Simulation summary

crystal & symmetry & case & method & remark & formation energy from the elements [eV per atom] & experimental value \\
\hline
RuAgPt2 & P3m1 & - & SevenNet-0 (machine-learned potential) & - & 0.20 & - \\
Rb4BrCl3 & Pm-3m & - & PBEsol & - & -1.94 & - \\
HfMoN & P3m1 & - & LDA & - & -1.07 & - \\
δ-niobium nitride & - & - & PBE & doubtful: it includes the strain energy of another functional's geometry & -0.99 & NbN (phase not stated): formation enthalpy -59 kcal/mol (298 K) \\
ScInN2 & P4/mmm & - & PET-MAD-S 1.6 (machine-learned potential) & - & -1.05 & - \\
TaSiC2 & P-6m2 & - & r²SCAN+SOC & - & 0.25 & - \\
NaZnGe & P4/nmm & - & r²SCAN & - & -0.13 & - \\
MoSi3C4 & P3m1 & - & r²SCAN & - & -0.06 & - \\
Zr2VB6 & R-3m & - & PBEsol & - & -0.90 & - \\
Li3In2 & R-3m & - & RPBE & doubtful: it includes the strain energy of another functional's geometry & -0.27 & formation enthalpy -130.5 kJ/mol (298 K, solution calorimetry in liquid tin) \\
RuRhAl2 & P4/mmm & superlattice period 1 + 1 & PET-OMAD-S (machine-learned potential) & - & -0.90 & - \\
TaRuCN & P3m1 & - & PBEsol & - & -0.20 & - \\
strontium digermanide & P6/mmm & - & RPBE & - & -0.41 & - \\
YMgGe & P6_3/mmc & - & r²SCAN & - & -0.60 & - \\
TiWRuC & P-6m2 & - & PET-MAD-S 1.6 (machine-learned potential) & - & -0.41 & - \\
Sr2Bi & I4/mmm & - & revTPSS & - & -0.81 & - \\